DFT results

Mn₂La₂O₃S₂ (space group I4/mmm), at the lattice parameters of La₂Fe₂O₃S₂; DFT (PBEsol); net spin moment 0.83 μB/atom
In₆SbAs₅ (space group Cm); r2SCAN+SOC; density of states within about 0.4 eV of the Fermi energy 0.049 states/eV per atom
Co₂TaTiGe₂ (space group P4mm), at the lattice parameters of TiTaV₂Ge₂; DFT (r2SCAN); nearest-neighbor distance averaged over all atoms 2.551 angstrom; mean bond length between the Co site and its 8 nearest neighbours 2.513 angstrom
Li2SiS3 (space group Imm2); DFT (PBEsol); enthalpy of formation -1.05 eV per atom
InGa2Ge (space group R-3m); mBEEF; enthalpy of formation 0.17 eV per atom
InAgScY (space group F-43m); SevenNet-l3i5 (machine-learned potential); lowest ω_opt(Γ) (< 0 if imaginary) 35.25 1/cm
Ta₂NaCsO₆ (space group Fm-3m); DFT (PBEsol); average electron effective mass 0.39 m₀
Ca2CuO2I (space group R-3m); PET-OMAD-S+D3(BJ) (machine-learned potential) (remark: without LO-TO splitting); top zone-centre optical mode 651 1/cm
ScHfB₄ (space group P6/mmm), 1/1 SL; M11-L; density of states within about 0.4 eV of the Fermi energy 0.219 states/eV per atom
O1-NiO₂ (space group P-3m1), shear strain of +1.5% between the [11-20] and [0001] directions; HSE06+D3; calculated VBM–CBM gap 2.65 eV
Hf2PdAl3 (space group R-3m); DFT (PBEsol); B_0 142 GPa
CdHgO2 (space group P63/mmc); hybrid DFT (HSE06); calculated VBM–CBM gap 1.99 eV
W₃Se₂Te₄ (space group P3m1); optB88-vdW (remark: without LO-TO splitting); top zone-centre optical mode 273 1/cm
Ga6AsSb5 (space group P3m1); DFT (PBEsol); B_0 54 GPa
Sn₃CdO₄ (space group Amm2), biaxially strained by +1% in the (001) plane; PBEsol+D3(BJ); density of states within about 0.2 eV of the Fermi energy 0.063 states/eV per atom
V2Al3 (space group C2/m); DFT (PBEsol); lowest ω_opt(Γ) (< 0 if imaginary) 190.9 1/cm; electron-phonon interaction constant lambda 0.216; conduction-electron mean free path at 300 K 10.79 nm
ScTaO4 (space group I-4m2); DD-PBE0; calculated minimum direct band gap 5.139 eV
L21 AlCu₂Ti; DFT (r2SCAN); volume 13.4 Å³ per atom [measured: volume 13.66 Å³/atom (diffraction)]
SnCsF₃ (space group R3c); DFT (PBEsol); enthalpy of formation -2.50 eV per atom
HgZnMgO₃ (space group P2/m), +1% [001] uniaxial strain; DFT (PBEsol) (remark: doubtful); ε_s 15.4
GaTa₂C (space group R3m); PET-OMat-S (machine-learned potential); B_0 191 GPa
Nb2O5 (space group C2/m), +2% uniaxial strain along [001]; HSE12s; calculated minimum direct band gap 4.416 eV [measured: unstrained Nb2O5 (orthorhombic, Pbam): band gap 3.5 eV]
CoLa₂Ba (space group R3m); MACE-MPA-0 (machine-learned potential); enthalpy of formation -0.06 eV per atom
SnZnTi₂ (space group I4/mmm); MACE-MPA-0 (machine-learned potential); lowest ω_opt(Γ) (< 0 if imaginary) 150.5 1/cm